DFT results

We ran r²SCAN on ScNi2B2C [No. 123] and found that its average volume per atom is 10.1 Å³ per atom. We ran r²SCAN on FeW2O6 [No. 71] and found that its average volume per atom is 11.7 Å³ per atom. When Y3InCN [No. 186] is calculated with r²SCAN, the average volume per atom is 20.1 Å³ per atom. When MgFeP2O7 [P-1] is calculated with r²SCAN+U, the average volume per atom is 11.0 Å³ per atom. When B3 BeSe is calculated with HSE, the average volume per atom is 17.1 Å³ per atom. We ran r²SCAN on Ca5Sm2Rh [R-3m] and found that its average volume per atom is 39.5 Å³ per atom. We ran r²SCAN on Cu37In3Ga6Si6 [No. 160] and found that its average volume per atom is 12.5 Å³ per atom. We ran r²SCAN+rVV10 on Ca2PdV2O8 [P-1] and found that its average volume per atom is 13.3 Å³ per atom. Experimentally, CuAsSe (Pbcn) has a volume of 21.29 Å³/atom (diffraction). We ran HSE on CuAsSe [Pnma] and found that its average volume per atom is 21.8 Å³ per atom. Experiment gives InP (F-43m) a volume of 25.03 Å³/atom (diffraction). When ZB InP is calculated with r²SCAN+rVV10, the average volume per atom is 25.5 Å³ per atom. We ran r²SCAN on HgBe3I4Br4 [No. 9] and found that its average volume per atom is 71.5 Å³ per atom. Experimentally, HfO2 (P21/c) has a volume of 11.53 Å³/atom (diffraction). When HfO2 [R-3] is calculated with HSE06+D3, the average volume per atom is 12.2 Å³ per atom. When Cs2RuOs(CN)6 [Fm-3m] is calculated with r²SCAN+rVV10, the average volume per atom is 17.4 Å³ per atom. When GeSeS [No. 14] is calculated with r²SCAN, the average volume per atom is 29.0 Å³ per atom. Measurements on HfGeO4 (I41/a) find a volume of 10.34 Å³/atom (diffraction). We ran r²SCANh on HfGeO4 [No. 63] and found that its average volume per atom is 12.9 Å³ per atom. When InSbTe2 [R-3m] is calculated with r²SCAN+rVV10, the average volume per atom is 31.3 Å³ per atom.